First-principles data

compound; space group; case; measured; functional; remark; highest optical phonon frequency at Γ [cm⁻¹]
Al4PAs3; Pmm2; +3% biaxial strain in the (001) plane, other dimensions held; -; GGA-PBEsol; without LO-TO splitting; 382
Ba₂TiNbO₆; No. 123; -; -; MACE-MPA-0 (machine-learned potential); without LO-TO splitting; 463
TiSi₂C₃; No. 119; -; -; GGA-PBE; without LO-TO splitting; 809
B1 indium(III) nitride; -; -; InN (F-43m): highest zone-centre phonon 457 cm⁻¹ (film, Raman scattering); r²SCAN; without LO-TO splitting; 283